| Crystal | Symmetry | System | Theory | Remark | Highest Γ-point phonon frequency [cm^-1] | measured |
|---|---|---|---|---|---|---|
| ScWO4 | Cmmm | - | MACE-MPA-0 (machine-learned potential) | doubtful: it relaxed to a cell whose proportions differ from the given one's by over 8%; without LO-TO splitting | 732 | - |
| LaAgOSe | P4/nmm, no. 129 | -1% uniaxial deformation along [001] | MACE-MPA-0 (machine-learned potential) | without LO-TO splitting | 421 | - |
| FeAlGe | P4/nmm, no. 129 | strained +4.5% in shear between [110] and [001] | r2SCAN meta-GGA | without LO-TO splitting | 370 | - |
| CrIr3 | Pm-3m, no. 221 | - | DFT (PBEsol) | without LO-TO splitting | 187 | - |
| Ti2NiAl3 | R-3m, no. 166 | in the unit cell of Ti2PdAl3 | DFT (PBEsol) | without LO-TO splitting | 506 | - |
| TaRu3Ge2 | P4/mmm, no. 123 | +1.6% uniaxial deformation along [001] | r2SCAN meta-GGA | without LO-TO splitting | 251 | - |
| Cd2PAt | I-42d, no. 122 | - | r2SCAN meta-GGA | without LO-TO splitting | 354 | - |
| MnCoPtNi | Pmmm | -0.75% biaxial strain in the (001) plane | HSE06 hybrid DFT | without LO-TO splitting | 256 | - |
| Si2CGe | Fmm2 | - | r2SCAN meta-GGA | without LO-TO splitting | 694 | - |
| NbWTe4 | P2/m | - | rVV10 | without LO-TO splitting | 247 | - |
| Cr2Ga | I4/mmm, no. 139 | - | r2SCAN meta-GGA | without LO-TO splitting | 378 | - |
| KGaSnS4 | I-4, no. 82 | - | r2SCAN+D3(BJ) | without LO-TO splitting | 375 | - |
| LiCu2BiS4 | I-42m | - | HSE06 hybrid DFT | without LO-TO splitting | 379 | - |
| LiPtH | P4/mmm, no. 123 | - | PET-OMat-S (machine-learned potential) | without LO-TO splitting | 978 | - |
| ZnHg2SSe2 | Cmc21 | - | DFT (PBEsol) | without LO-TO splitting | 305 | - |
| rock-salt InTe | - | - | DFT (PBEsol) | without LO-TO splitting | 89 | - |
| ReInAl2 | I4/mmm, no. 139 | - | r2SCAN meta-GGA | without LO-TO splitting | 316 | - |
| SnTe | Pnma, no. 62 | P = 2 GPa | r2SCAN+rVV10 | without LO-TO splitting | 148 | - |
| Ba2LaRuO6 | P-1, no. 2 | (100) plane strained biaxially by +0.5% | HSE06 hybrid DFT | not the ground state; without LO-TO splitting | 755 | - |
| HgZn2Se3 | Imm2 | - | PET-OMAD-S+D3(BJ) (machine-learned potential) | without LO-TO splitting | 236 | - |
| Pt2CuAl | Fm-3m, no. 225 | - | DFT (PBEsol) | without LO-TO splitting | 281 | - |
| Fr2MoAgI6 | Fm-3m, no. 225 | - | r2SCAN meta-GGA | without LO-TO splitting | 167 | - |
| Cd5ZnSSe5 | R3, no. 146 | (0001) plane strained biaxially by -0.5% | DFT (PBEsol) | without LO-TO splitting | 273 | - |
| Mg2Si | Fm-3m, no. 225 | -1.2% uniaxial deformation along [001] | PET-OMAD-S (machine-learned potential) | without LO-TO splitting | 283 | unstrained Mg2Si (Fm-3m): highest zone-centre phonon = 266.9 cm⁻¹ (300 K, infrared-active TO mode) |